DFT results

At the MACE-MPA-0 (machine-learned potential) level, the Mo-Cu-Zn compound MoCu6Zn [P4/mmm, #123] shows a B_0 of 139 GPa. In experiments on unstrained TiO2 (anatase, I41/amd), the highest zone-centre phonon is 639 cm⁻¹ (powder, Raman). At the r²SCAN+D3(BJ) level, anatase TiO2 [I41/amd] (+1.5% uniaxial strain along [100]) (remark: without LO-TO splitting) shows a highest-frequency Γ mode without LO–TO splitting of 633 cm^-1. At the HISS level, the Pd-Ag-Au compound Pd2AgAu [P2/m, #10] shows a density of electronic states g(E) within roughly 0.4 eV on either side of the Fermi level of 0.337 states/eV per atom and an energy of mixing ΔE_mix (reference states: PdAg and PdAu, both in space group R-3m) of -16.59 meV/atom. According to OFR2, the barium gold silicide Ba2AuSi [R3m, #160] has a density of electronic states g(E) within roughly 0.2 eV on either side of the Fermi level of 0.721 states/eV per atom and a Fermi velocity averaged over the Fermi surface of 3.042 10⁵ m/s. According to DFT (PBEsol), RhCu2Ag2 [C2/m] has a volume per atom of 14 Å³/atom. According to DFT (PBEsol), the magnesium chromium fluoride MgCrF6 [R-3, #148] has a frequency of the lowest Γ-point optical mode (negative values denote imaginary frequencies) of 79.17 cm^-1. At the r²SCAN+rVV10 level, NaCaSCl [R3m, #160] (remark: without LO-TO splitting) shows a highest-frequency Γ mode without LO–TO splitting of 290 cm^-1. At the r2SCAN meta-GGA level, ordered Hf2Se0.5S0.5 [Amm2, #38] shows a lattice constant a of 11.99 Å, a length of lattice vector b of 3.407 Å, a c-axis length of 5.910 Å, a density ρ of 11.35 g/cm³, an average nearest-neighbor distance ⟨d_NN⟩ of 2.691 Å and an average distance d_avg from Se to the 6 nearest atoms of 2.742 Å. At the OFR2 level, the iron zinc germanide Fe6ZnGe [P4/mmm, #123] (biaxial ε_∥ = -0.8%, (001) plane) shows a calculated band gap of 0.0 eV. According to r2SCAN meta-GGA, CaNi4O8 [R-3m] (-1% uniaxial strain along [0001]) has a volume per atom of 12 Å³/atom. At the PBEsol+U+SOC level, nickel metavanadate [C2/m, #12] shows a net magnetization of 0.2 Bohr magnetons per atom. At the HSE06 hybrid DFT level, the Ti-Al compound TiAl2 [P6/mmm, #191] (remark: doubtful: it includes the strain energy of another functional's geometry) shows a formation energy from the elements of -0.3 eV/atom. According to HSE06 hybrid DFT, Cu2PtNiSr4P4 [Imm2, #44] (biaxial ε_∥ = +1%, (001) plane) has a volume per atom of 21 Å³/atom. According to r2SCAN meta-GGA, the lanthanum platinum germanide La2PtGe [Amm2, #38] has a formation energy from the elements of -1.1 eV/atom. According to r2SCAN meta-GGA, CrMgTeO6 [P312, #149] has a net magnetization of 0.2 Bohr magnetons per atom. According to AM05, Co2Ni2GePb [P4mm, #99] has a density of electronic states g(E) within roughly 0.2 eV on either side of the Fermi level of 1.215 states/eV per atom, a near-E_F spin polarization of -55.60 % and a maximum site-projected spin moment of 0.922 Bohr magnetons. According to DFT (PBEsol), Hf3VCN3 [Pmmm] (on the lattice of Hf3TiCN3) has an average nearest-neighbor distance ⟨d_NN⟩ of 2.212 Å and an average V-site bond length (6 nearest neighbors) of 2.213 Å. At the DFT (PBEsol) level, the radium telluride RaTe2 [C2/c, #15] shows a v_t (polycrystal) of 1.260 km/s and a Debye temperature from elastic wave velocities of 121.3 K. At the DFT-LDA level, the rubidium hafnium bromide Rb2HfBr6 [I4/m, #87] (remark: doubtful) shows a conduction-band effective mass of 0.98 mₑ. According to PBEsol+D3(BJ), H2InIBr4 [P1, #1] has a formation energy from the elements of -0.8 eV/atom. According to LAK, the Mg-Zr-Rh compound MgZr2Rh [P4mm, #99] (P = 6 GPa) has a volume per atom of 19 Å³/atom. At the DFT-LDA level, Rb2KTeH [P4/mmm] shows a volume per atom of 31 Å³/atom. According to optB88-vdW, copper(I) sulfide [Pn-3m, #224] has a frequency of the lowest Γ-point optical mode (negative values denote imaginary frequencies) of -31.78 cm^-1. At the r2SCAN meta-GGA level, In2AlGaO6 [Cm] (remark: doubtful) shows a hole conductivity effective mass (directional harmonic mean) of 1.585 mₑ. According to HSE06+D3(BJ), Sn2Ta2S7Se [P3m1, #156] has a B_0 of 51 GPa. According to GW (G0W0 from HSE06), hafnium silicate [P63mc, #186] has a calculated direct band gap of 7.484 eV. According to PBEsol on HSE06 bands with spin–orbit coupling, WSTe [R3m, #160] has a hole mobility perpendicular to the c axis at 300 K of 207.4 cm²/Vs, a hole mobility parallel to c at T = 300 K of 88.98 cm²/Vs, a mean in-plane hole mobility at 300 K (plane of strain) of 207.4 cm²/Vs and a hole drift mobility perpendicular to the plane of strain (T = 300 K) of 88.98 cm²/Vs. According to PBEsol+D3(BJ), Al2GaP2Sb [I-4m2, #119] (biaxial ε_∥ = +3%, (001) plane) has a calculated direct band gap of 0.914 eV. According to PBEsol on HSE06 bands with spin–orbit coupling, YSc2InN4 [I4/mmm] (-1% uniaxial strain along [110]) has a one-third of the trace of the electron mobility tensor at 300 K of 231.7 cm²/Vs, an electron mobility along the stress direction at 300 K of 325.0 cm²/Vs, a 300 K hole mobility μ_p, avg. over crystal directions of 95.30 cm²/Vs, a hole mobility along the stress direction at 300 K of 143.5 cm²/Vs and a mean transverse hole mobility μ_h (⊥ loading axis, T = 300 K) of 71.21 cm²/Vs. At the optB88-vdW level, the cesium zinc fluoride Cs2ZnF5 [P4/mmm, #123] shows a density of electronic states g(E) within roughly 0.4 eV on either side of the Fermi level of 1.161 states/eV per atom. At the PET-MAD-S 1.6 (machine-learned potential) level, the Ti-V-Ru compound TiV2Ru [F-43m, #216] shows a volume per atom of 14 Å³/atom. At the PET-OMAD-S (machine-learned potential) level, Al2In5AsSb6 [R3m, #160] (remark: without LO-TO splitting) shows a highest-frequency Γ mode without LO–TO splitting of 339 cm^-1.